First-principles data

Compound & Space group & Case & Theory & Remark & Result & observed \\
\hline
tetragonal CuKO & No. 139 & - & r2SCAN meta-GGA & - & effective mass of electrons 0.58 m_0 & - \\
tetragonal ordered In$_{0.5}$Ga$_{0.5}$Se & No. 108 & - & DFT-LDA & - & computed E$_{gap}$ 0.00 eV & - \\
hexagonal ScBe$_5$ & No. 191 & - & PW91 & - & computed E$_{gap}$ 0.00 eV & - \\
β-GaS & P63/mmc & - & PBE+D3(BJ) & - & lattice parameter along the a axis 3.607 Å; cell length c 15.47 Å; volumetric mass density 3.879 g/cm3; mean nearest-neighbor separation 2.355 Å & a = 3.587, c = 15.504 Å (2H hexagonal (beta), X-ray diffraction), density 3.864 g/cm³ \\
hexagonal AlNb$_3$C$_2$ & No. 194 & - & r2SCAN meta-GGA & - & c$_{33}$ 352.6 GPa; c$_{44}$ 159.6 GPa; Poisson's ratio from the Hill-averaged bulk and shear moduli 0.220; polycrystalline longitudinal elastic wave velocity v$_l$ 7.728 km s⁻¹; polycrystalline transverse sound velocity 4.630 km s⁻¹; Debye characteristic temperature from elastic data 641.3 K & - \\
RbSnBr2I & P4/mmm & - & MS2 & doubtful: it includes the strain energy of another functional's geometry & enthalpy of formation -1.19 eV per atom & - \\
orthorhombic BaCsClI$_2$ & No. 47 & - & RPBE+D3 & - & effective mass of electrons 0.46 m_0 & - \\
monoclinic ordered Sn$_{0.5}$Si$_{0.5}$O$_2$ & No. 3 & - & SevenNet-l3i5+D3(BJ) (machine-learned potential) & without LO-TO splitting & highest Γ-point phonon frequency 1030 cm⁻¹ & - \\
tetragonal NiK$_2$O$_2$ & No. 139 & -3% (001) biaxial strain & PBE+U & without LO-TO splitting & highest Γ-point phonon frequency 785 cm⁻¹ & - \\
orthorhombic ordered Na$_{0.5}$Li$_{0.5}$TaSe$_3$ & No. 65 & - & MACE-MPA-0 (machine-learned potential) & - & lowest optical-branch frequency at the BZ center (negative for an imaginary mode) -149.0 cm⁻¹ & - \\
orthorhombic carbon dioxide & No. 46 & +2% (010) biaxial strain & GLLB-SC & - & computed E$_g$ (direct) 10.50 eV & - \\
SnS2 & - & sheet & revPBE+D3(BJ) & - & effective mass of electrons 0.36 m_0 & - \\
silicon disulfide & - & 2D sheet, same cell size and shape as GeS$_2$ & revPBE+D3(BJ) & - & valence band maximum below the vacuum level 5.55 eV & - \\
cubic indium phosphide & No. 216 & - & DFT (PBE) & - & atomic volume 26.4 Å^3/atom & volume 25.27 Å³/atom (diffraction) \\
trigonal ordered CdS$_{0.5}$Se$_{0.5}$ & No. 156 & +1.5% (0001) biaxial strain & r2SCAN meta-GGA & - & computed E$_{gap}$ 1.25 eV & - \\
Hf3N4 & Fd-3m & - & MACE-MPA-0+D3(BJ) (machine-learned potential) & - & atomic volume 12.9 Å^3/atom & Hf3N4 (I-43d): volume 10.75 Å³/atom (diffraction) \\
Ge3Si3N8 & Pm & - & GLLB-SC & - & hole effective mass (harmonic mean over directions) 1.466 m_0 & - \\
diamond cubic tin & - & - & vdW-DF2 & - & near-Fermi-level density of states (DOS, window half-width ≈ 0.2 eV) 0.175 states/eV per atom; mean Fermi velocity ⟨v$_F$⟩ 6.451 10⁵ m/s & - \\
monoclinic ZnRu$_2$Sr$_6$O$_{12}$ & No. 12 & +2.25% (001) biaxial strain & DFT (PBE) & - & atomic volume 14.5 Å^3/atom & - \\
Sn3GeSi2N8 & Pm & - & SevenNet-0 (machine-learned potential) & - & lowest optical-branch frequency at the BZ center (negative for an imaginary mode) 64.74 cm⁻¹ & - \\
cubic InAu$_2$Lu & No. 225 & -3% (001) biaxial strain & DFT (PBE) & - & near-Fermi-level density of states (DOS, window half-width ≈ 0.2 eV) 0.387 states/eV per atom; mean Fermi velocity ⟨v$_F$⟩ 8.579 10⁵ m/s; strain energy 6.312 meV atom⁻¹; average of the two in-plane principal stresses (tension taken as positive) -1.695 GPa & - \\
cuprite-type silver oxide & - & +2.4% shear, axes [001] and [110] & r2SCAN0+D4 & doubtful: the step to a band edge, which was taken from another method's bands, may not hold here & computed E$_g$ (direct) 2.109 eV & unstrained Ag2O (Pn-3m): band gap 1.4 eV (direct, approximate) \\
trigonal ordered In$_{0.5}$Ga$_{0.5}$N & No. 156 & -1% (10$\bar{1}$0) biaxial strain & DFT (PBEsol) & without LO-TO splitting & highest Γ-point phonon frequency 658 cm⁻¹ & - \\
ScSbSe3 & R3m & - & HSE06 hybrid DFT & - & computed E$_{gap}$ 1.10 eV & - \\